Ti3GeO (Pm-3m) / AM05 / volume 13 A^3/atom
AlInSi2Te6 (P312) / rev-vdW-DF2 / volume 30 A^3/atom
MoCr3Al2C2 (P3m1) / HSEsol / volume 11 A^3/atom
HgGa4As4S (R3m) / PET-OMAD-S (machine-learned potential) / volume 23 A^3/atom
MnPdO4 (P2_1/c) / GGA-PBEsol / volume 10 A^3/atom
Ba6Ni5O15 (R32), (10-10)-plane biaxial strain: -1% / PET-OMat-S (machine-learned potential) / volume 14 A^3/atom
CaNiO2 (P4/mmm), at 4 GPa / r²SCAN / volume 11 A^3/atom
Ta2Ir (I4/mmm) / r²SCAN / volume 17 A^3/atom
TaRuNi4 (F-43m) / HISS (remark: doubtful) / volume 12 A^3/atom
Ag2InGaO4 (P312) / r²SCAN / volume 13 A^3/atom
Mn2Li5Ga (Pbam) / PET-OMat-S (machine-learned potential) / volume 16 A^3/atom
InGaO3 (Cmc2_1), (010)-plane biaxial strain: +2% / r2SCAN+D3(BJ) / volume 12 A^3/atom; vs experiment: unstrained InGaO3 (P63/mmc): volume = 11.42 Å³/atom (diffraction)
Sr6N2BiAs (Fm-3m) / PET-OMAD-S+D3(BJ) (machine-learned potential) / volume 25 A^3/atom
Al2Ga2N3As (P3m1) / PET-OMat-S (machine-learned potential) / volume 14 A^3/atom
Mn2CoGe (F-43m), at p = 16 GPa / GGA-PBEsol / volume 11 A^3/atom
Lu3InC (Pm-3m), (110)-plane biaxial strain: -0.8% / GGA-PBEsol / volume 21 A^3/atom